{"compound": "hexagonal AgCo3InBi", "space_group": "P-6m2", "method": "PET-OMat-S (machine-learned potential)", "remark": "without LO-TO splitting", "highest optical phonon frequency at Γ [1/cm]": 211}
{"compound": "gray selenium (Se)", "observed": "smallest direct gap = 1.95 eV (at an unstated temperature)", "method": "HSE06", "theoretical minimum vertical band gap [eV]": 1.112}
{"compound": "Gd2AuGa6Si4", "space_group": "R-3m", "method": "PBE+U", "largest on-site spin moment [μ_B]": 6.930}
{"compound": "wurtzite Si0.5Ge0.5", "space_group": "P63mc", "method": "PBE", "bulk modulus K [GPa]": 74}
{"compound": "orthorhombic ordered RuCl0.5Br2.5", "space_group": "Amm2", "method": "r²SCAN", "density of states within about 0.2 eV of the Fermi energy [states/eV per atom]": 0.703}
{"compound": "LiNbO2", "space_group": "P63/mmc", "system": "at 3 GPa", "observed": "LiNbO2 (P63/mmc) at ambient pressure: volume = 9.66 Å³/atom (diffraction)", "method": "r²SCAN", "cell volume per atom [Å³ per atom]": 9.3}
{"compound": "tetragonal Ti2AgN2", "space_group": "P4mm", "system": "at p = 10 GPa", "method": "PBEsol", "unit-cell parameter a [Å]": 3.875, "lattice parameter c [Å]": 4.546, "mass per unit volume [g/cm3]": 5.634, "average nearest-neighbour interatomic distance [Å]": 1.990, "mean first-shell distance at the Ag site [Å]": 2.062}
{"compound": "cubic KCaI3", "space_group": "Pm-3m", "method": "MACE-MPA-0 (machine-learned potential)", "cell volume per atom [Å³ per atom]": 47.2}
{"compound": "monoclinic YGa6InN8", "space_group": "C2/m", "system": "at p = 12 GPa", "method": "PBE", "density of states within about 0.4 eV of the Fermi energy [states/eV per atom]": 0.032}
{"compound": "tetragonal ordered Cs0.6Rb0.4Cl", "space_group": "P4/mmm", "method": "PET-MAD-S 1.6 (machine-learned potential)", "elastic stiffness constant C44 [GPa]": 6.13}
{"compound": "rhombohedral Ag2FeNi3O8", "space_group": "R-3m", "method": "MACE-MPA-0 (machine-learned potential)", "shear modulus (VRH average) [GPa]": 30.54, "E_Hill [GPa]": 85.20, "elastic stiffness constant C11 [GPa]": 189.8, "elastic stiffness constant C12 [GPa]": 114.7, "elastic stiffness constant C13 [GPa]": 102.0, "elastic stiffness constant C33 [GPa]": 199.0}
{"compound": "Ga2NP", "space_group": "P3m1", "system": "-2.4% biaxial strain in the (0001) plane", "method": "PBEsol", "cell volume per atom [Å³ per atom]": 14.9}
{"compound": "hexagonal TiMo3S8", "space_group": "P-6m2", "system": "biaxially strained by -2% in the (0001) plane", "method": "GFN1-xTB (tight binding)", "remark": "doubtful: it relaxed to a cell whose proportions differ from the given one's by over 8%", "cell volume per atom [Å³ per atom]": 17.2}
{"compound": "tetragonal ordered Sn0.2Si0.3Ge0.5", "space_group": "I-4m2", "method": "PET-MAD-S 1.6 (machine-learned potential)", "cell volume per atom [Å³ per atom]": 24.1}
{"compound": "hexagonal GaBNP", "space_group": "P-6m2", "method": "PET-OMat-S (machine-learned potential)", "remark": "doubtful: it includes the strain energy of another functional's geometry", "ΔH_f [eV/atom]": 1.53}
{"compound": "trigonal InBN2", "space_group": "P3m1", "method": "r²SCAN", "cell volume per atom [Å³ per atom]": 10.6}
{"compound": "AgCuGa2Se4", "space_group": "I-4", "system": "-1% biaxial strain in the (001) plane", "method": "PBEsol", "unit-cell parameter a [Å]": 5.682, "lattice parameter c [Å]": 11.35, "mass per unit volume [g/cm3]": 5.679, "average nearest-neighbour interatomic distance [Å]": 2.428, "shortest Ga–neighbor distance in the first coordination shell [Å]": 2.436, "distance from gallium to the furthest atom in its first coordination sphere [Å]": 2.446}
{"compound": "cubic PtNiSi", "space_group": "F-43m", "system": "at p = 2.5 GPa", "method": "MACE-MPA-0 (machine-learned potential)", "remark": "without LO-TO splitting", "highest optical phonon frequency at Γ [1/cm]": 252}
{"compound": "CaCdCl4", "system": "free-standing 2D crystal, uniaxial ΔL/L_0 = +1.5% along the in-plane direction orthogonal to a shortest lattice vector", "method": "PBE", "valence band maximum below the vacuum level [eV]": 8.04}
{"compound": "monoclinic Ga2B3N3P2", "space_group": "Cm", "system": "at p = 10 GPa", "method": "PET-MAD-S 1.6 (machine-learned potential)", "cell volume per atom [Å³ per atom]": 9.8}
{"compound": "Mg2Ge2N3Cl3", "space_group": "R3", "system": "+3.6% biaxial strain in the (10-10) plane, other dimensions held", "method": "SevenNet-0 (machine-learned potential)", "strain energy E_s [meV per atom]": 15.30, "mean biaxial stress (tension positive) [GPa]": 2.309}
{"compound": "rhombohedral Bi2MnFeO6", "space_group": "R3", "method": "PBEsol", "ΔH_f [eV/atom]": -1.40}
{"compound": "orthorhombic InAg3O2", "space_group": "Pmma", "method": "r²SCAN", "cell volume per atom [Å³ per atom]": 18.2}
{"compound": "orthorhombic TaVN2", "space_group": "Imm2", "system": "-4.5% uniaxial strain parallel to [010]", "method": "PBE", "cell volume per atom [Å³ per atom]": 9.6}